Computed values

TiFe4Ir (F-43m), spins tetrahedral; PBEsol; DOS within ~0.2 eV of EF 1.498 states/eV per atom; largest local magnetic moment (spin contribution) 1.391 μ_B; energy referenced to the calculation started from parallel spins 98.33 meV per Fe atom
Ti2AlC MAX phase (P63/mmc); r2SCAN; DOS within ~0.2 eV of EF 0.323 states/eV per atom; Hill-averaged shear modulus GH 124.7 GPa; E_Hill 291.7 GPa; C11 326.6 GPa; C12 64.01 GPa; C13 62.09 GPa [experiment: shear modulus = 119 GPa (polycrystal, resonant ultrasound spectroscopy), Young's modulus = 277 GPa (polycrystal, ultrasonic speeds of sound)]
Ca2Sn4Se3S3 (P2/m); HSE06; effective mass of electrons 0.21 m_e
1T-NbS2; r2SCAN+D3(BJ); DOS within ~0.2 eV of EF 0.597 states/eV per atom; average Fermi velocity 4.540 10⁵ m/s
Y4SeTe5 (C2/m); PBEsol; Debye temperature derived from elastic moduli 192.9 K
Sn4CSi3 (Amm2); OFR2; calculated Eg 0.0 eV
SrPbZn2O2S2 (P3m1); DD-r2SCANH; calculated Eg 3.8 eV
NbAg5 (P4/mmm); WC; calculated Eg 0.0 eV
CuSbTe2 (Cmmm); AM05 (remark: doubtful); average Fermi velocity 7.334 10⁵ m/s
Rb2NaFeBr6 (Fm-3m); vdW-DF2 (remark: not the ground state); volume per atom 34 Å³/atom
Rh4Ni5 (I4/mmm); r2SCAN; DOS within ~0.2 eV of EF 0.949 states/eV per atom; spin polarization P close to the Fermi level -27.62 %; largest local magnetic moment (spin contribution) 0.876 μ_B
Ca3TiN3 (Cmcm); PBEsol; DOS within ~0.4 eV of EF 0.222 states/eV per atom
InPd2SnBi (C2/m); r2SCAN; volume per atom 23 Å³/atom
CrPt2Al4 (R-3m); r2SCAN; lattice constant a 4.254 angstrom; unit cell dimension c 20.52 angstrom; density 8.525 g cm⁻³; mean nearest-neighbour distance 2.547 angstrom
MnBeSeTe (P3m1); LDA; DOS within ~0.4 eV of EF 0.582 states/eV per atom; spin polarization P close to the Fermi level -74.55 %; largest local magnetic moment (spin contribution) 4.143 μ_B
Sc6WO12 (R-3), -2.4% biaxial strain in the (0001) plane; DSH; calculated Eg^dir 5.689 eV
Fe2CoNi8 (C2/m); EAM (force field) (remark: without LO-TO splitting); highest Γ-point phonon frequency 298 1/cm
Nb2WMoCo8 (P3m1); SevenNet-l3i5 (machine-learned potential); C44 60.87 GPa; Poisson's ratio (Voigt–Reuss–Hill average) 0.357; polycrystalline longitudinal sound velocity 5.769 km/s; polycrystalline shear wave velocity 2.718 km/s; Debye temperature derived from elastic moduli 392.7 K
BaScCuTe2Se (Cmc21); r2SCAN; lattice constant a 4.227 angstrom; b-axis length 14.60 angstrom; unit cell dimension c 10.97 angstrom; density 5.693 g cm⁻³; mean nearest-neighbour distance 2.695 angstrom
Y3MnAl3SiGe (P-6), antiferromagnetic order between adjacent (0001) planes; HISS; magnetization M 0.0 Bohr magnetons per atom
CaMg5ZnCu (C2); HSE12s; calculated Eg 0.0 eV
AgTlO2 (R-3m), (11-20) biaxial strain, ε = +2.4%; SevenNet-l3i5 (machine-learned potential); volume per atom 17 Å³/atom
Pd2AuBi4 (R-3m); r2SCAN; volume per atom 25 Å³/atom
IrPtCuAl6 (P4mm); LDA (remark: doubtful: it includes the strain energy of another functional's geometry); formation enthalpy -0.4 eV atom⁻¹
MoCo3 (P-6m2); LDA (remark: doubtful: it includes the strain energy of another functional's geometry); formation enthalpy 0.2 eV atom⁻¹ [experiment: MoCo3 (P63/mmc): formation enthalpy = -21.2 kJ/mol (298 K, solid-electrolyte emf data)]
Bi2SbGaS6 (R3m); HSE06+D3(BJ); calculated Eg 0.9 eV
Al2SSe2 (Immm); r2SCAN; calculated Eg 0.5 eV
CuMoSe4 (P1), 67% unlike-species pairs, P1 ordering; optPBE-vdW (remark: doubtful: it includes the strain energy of another functional's geometry); formation enthalpy -0.1 eV atom⁻¹
TiMnCoGa (F-43m), (001) biaxial strain, ε = -1.6%; AM05; DOS within ~0.2 eV of EF 1.049 states/eV per atom; average Fermi velocity 1.324 10⁵ m/s; spin polarization P close to the Fermi level -87.67 %; largest local magnetic moment (spin contribution) 0.838 μ_B
HfNb2Cu (P4/mmm); r2SCAN; incompressibility 151 GPa
chalcopyrite AgAlS2 (I-42d); B1WC; calculated Eg 3.1 eV [experiment: band gap = 3.13 eV (single crystal, room-temperature gap)]
Cu4Ag2Al9 (C2/m), ε_[010] = +1.5%, uniaxial; N12; volume per atom 15 Å³/atom